Calculated properties

Crystal, Space group, Case, Functional, Remark, Bulk elastic modulus [GPa], experiment
CdUBa2O6, Fm-3m, -, PBEsol, -, 114, -
Ti2Ge2Te7, C2/m, -, PET-OMat-S (machine-learned potential), -, 21, -
NaGaSb, C2/m, -, PET-OMat-S (machine-learned potential), -, 23, -
CoPbBaGe2, I4mm, -, SevenNet-l3i5 (machine-learned potential), -, 61, -
double perovskite barium manganese tungstate, -, -, MACE-MPA-0 (machine-learned potential), not the ground state, 127, -
MgTiO3 (magnesium titanium trioxide), R32, ordered R32 structure with 12% unlike-atom pairs, MACE-MPA-0 (machine-learned potential), -, 102, "MgTiO3 (R-3): bulk modulus 161 GPa (single crystal, high-pressure single-crystal X-ray diffraction)"
Ga2ZnAu, Cmcm, -, HSE06, -, 84, -
Co4MgCa, F-43m, -, SevenNet-0 (machine-learned potential), -, 99, -
Cu2ScLaO4, P-3m1, -, GAM, -, 102, -
FeMo4, I4/m, -, PET-OMat-S (machine-learned potential), -, 214, -
Pb4BiSbBr2, P-1, -, SevenNet-l3i5 (machine-learned potential), -, 27, -
RhCuAl2, P4/mmm, -, WC, -, 164, -